Compound & Symmetry & Case & Method & Result & experimental value \\
\hline
SnBiSbTe4 & - & freestanding sheet & HSE06 & conduction band minimum below the vacuum level 4.26 eV & - \\
YCo2Ga2 & No. 67 & substitutional titanium impurity at the yttrium site (Ti_Y), 1 in 6 & r2SCAN+SOC & DOS within ~0.4 eV of EF 0.673 states/eV per atom & - \\
thallium chloride (110) & No. 225 & 11.2 Å film & TM & calculated band gap 1.93 eV & bulk TlCl (Pm-3m): band gap 3.2 eV (single crystal, luminescence excitation spectra) \\
yttrium sulfide & No. 62 & - & GAM & calculated width of the largest electronic gap close to EF 0.913 eV; calculated energy gap between occupied and unoccupied states 0.913 eV & Y2S3 (monoclinic, P21/m): band gap 2.58 eV \\